Crystal, Space group, Case, experiment, Functional, Mean atomic volume [Å³/atom]
Sn₆CuPt, "R3̄, No. 148", -, -, DFT-HSE06, 23.9
C₂H₄Sb₄, "Cc, No. 9", at 4.5 gigapascals, -, rVV10, 15.9
Cs2KYBr6, P4/mmm, P4/mmm order with 33% unlike pairs, -, DFT-r2SCAN, 41.1
Be₄MgSSe₄, "R3m, No. 160", -, -, DFT-PBEsol, 18.0
Pd₉ScMg₂, "R3̄m, No. 166", at 8 gigapascals, -, DFT-r2SCAN, 16.1
InScO₃, "P2/m, No. 10", -, -, DFT-HSE06, 20.0
sodium hexachloropalladate (Na₂PdCl₆), "R3̄, No. 148", -, -, PET-MAD-S 1.6+D3(BJ) (machine-learned potential), 22.9
Al₂Mo₂C, "P6₃/mmc, No. 194", -, -, PET-OMAD-S (machine-learned potential), 14.3
CsHTe, "P2₁/m, No. 11", -, -, BEEF-vdW, 43.4
Mn2Pd4InP, R-3m, -, -, MACE-MPA-0 (machine-learned potential), 15.6
W₂TaZrC₄, "C2/m, No. 12", at 3 gigapascals, -, DFT-PBEsol, 10.8
TiSSe, "C2, No. 5", C2-ordered, -, DFT-PBEsol, 25.5
VInCd₂As₄, "I4̄, No. 82", "(001) biaxial strain, ε = +0.75%", -, DFT-PBEsol, 25.9
GdSH, "P4/nmm, No. 129", -, -, DFT-PBEsol, 15.2
HfSc₈P₆, "R3̄, No. 148", at 1.5 gigapascals, -, OFR2, 19.8
carbon dioxide (CO₂), "R3̄c, No. 167", -, "CO2 (Pa-3): volume 14.82 Å³/atom (150 K, diffraction)", rVV10, 14.0
TiMo₃S₇Te, "Pm, No. 6", -, -, rev-vdW-DF2, 18.9
NbCuO₃, "P2₁/c, No. 14", -, NbCuO3 (C2/m): volume 13.54 Å³/atom (diffraction), MACE-MPA-0+D3(BJ) (machine-learned potential), 11.4
Na2IrBr5, P4/mmm, -, -, DFT-r2SCAN, 31.5
SnInCu, "R3̄m, No. 166", -, -, DFT-r2SCAN, 21.4
Sn2Zn2TeSSe2, P3m1, at 2 GPa, -, r²SCAN+rVV10, 26.0
SnHf₃Si, "Cmmm, No. 65", -, -, PET-OMat-S (machine-learned potential), 20.2
Pt₂RuW₂Si₄, "P3m1, No. 156", -, -, DFT (LDA), 16.1
GaInNb₆, "Pm3̄, No. 200", -, -, PET-OMAD-S (machine-learned potential), 17.5
GaFeMo, "Imm2, No. 44", spin spiral with a rotation angle of 120°, -, DFT-PBEsol, 12.8
GaRhZr, "Pnma, No. 62", -, -, DFT-HSE06, 16.9
In₂AgPt₃, "P4/mmm, No. 123", -, -, DFT-r2SCAN, 17.2
Nb5B6, Cmmm, -0.8% biaxial strain in the (100) plane, -, DFT-r2SCAN, 10.7
Ca6SnSiO2, P4/mmm, +2.4% biaxial strain in the (110) plane, -, SOGGA11, 24.3
C18H18Br2N2O2, P-1, -, "volume 10.70 Å³/atom (296 K, diffraction)", DFT (LDA), 9.2
Mg₃PN₃, "P6₃/mmc, No. 194", at 4.5 gigapascals, -, r²SCAN-L, 12.4
RuVTi₂N₄, "P6̄m2, No. 187", -, -, DFT-r2SCAN, 9.5